According to SevenNet-0 (machine-learned potential), SnTeO4 (space group Cmmm, No. 65) (remark: without LO-TO splitting) has a highest Γ-point phonon frequency of 649 cm^-1.
At the DFT-PBEsol level, Ca2Ir2O5 (space group Pbam, No. 55) shows a frequency of the lowest Γ-point optical mode (negative values denote imaginary frequencies) of 48.90 cm^-1.
According to PBE+D3(BJ), Sc4SeTe5 (space group Cm) has a ρ of 5.579 g/cc, a mean nearest-neighbor separation of 2.755 Å, a unit cell dimension a of 14.40 Å, a lattice parameter b of 3.859 Å, a unit cell dimension c of 9.639 Å and an interaxial angle β in the conventional cell of 94.63 deg.
According to RPBE, cubic PZO (space group Pm-3m, No. 221) has a V/N of 15.1 Å³ per atom. When PbZrO3 (Pbam) is measured, the volume is 14.25 Å³/atom (300 K, diffraction).
According to MACE-MPA-0 (machine-learned potential), BaPbHf2O6 (space group Amm2, No. 38) (remark: without LO-TO splitting) has a highest Γ-point phonon frequency of 715 cm^-1.
According to PET-OMat-S (machine-learned potential), SbFeO3 (space group R3m) has a bulk modulus of 75 GPa.
At the HSE06@PBE level, zinc-blende GaAs (space group F-43m) shows a computed E_gap of 0.77 eV. When GaAs (F-43m) is measured, the band gap is 1.42 eV (sphalerite, 298 K).
According to mBJ, Mg2CdZn2O5 (space group R3m, No. 160) (+1.5% uniaxial strain along [0001]) has a directional harmonic mean hole mass ⟨1/m_h*⟩⁻¹ of 1.397 m_0.
According to DFT (LDA), BaSrHfTiO6 (space group Pmm2, No. 25) (-3% biaxial strain in the (001) plane) has a computed E_gap of 2.65 eV.
At the DFT-PBEsol level, InAlGa3Sb5 (space group Pm, No. 6) (+3% uniaxial strain along [001]) shows a largest Sb–ligand distance in the first coordination shell of 2.853 Å and an average strain perpendicular to the loading direction of -0.646 %.
According to DFT-PBE, CrTaSe4 (space group Cmmm, No. 65) has an enthalpy of formation of -0.50 eV per atom.
According to GW (G0W0 from PBE), rutile germania (space group P4_2/mnm, No. 136) (at 5 GPa) has a computed E_g (direct) of 3.617 eV. In experiments on GeO2 (rutile, P42/mnm) at ambient pressure, the band gap is 4.68 eV (10 K, optical absorption).
At the PET-OMAD-S+D3(BJ) (machine-learned potential) level, scandium aluminate (space group R32, No. 155) (-2% uniaxial strain along [0001]) shows a V/N of 9.8 Å³ per atom. Experiment gives unstrained ScAlO3 (Pnma) a volume of 9.30 Å³/atom (293 K, diffraction).
According to hybrid DFT (HSE06), KInClBr (space group P4mm) has a computed E_gap of 3.33 eV.
According to DFT (r2SCAN), ordered Si0.5Ge0.5 (space group P3m1, No. 156) (remark: doubtful: it includes the strain energy of another functional's geometry) has an enthalpy of formation of 0.02 eV per atom.
At the DFT (LDA) level, CuPt-ordered In0.5Ga0.5Sb (at 3 GPa) shows a V/N of 29.2 Å³ per atom.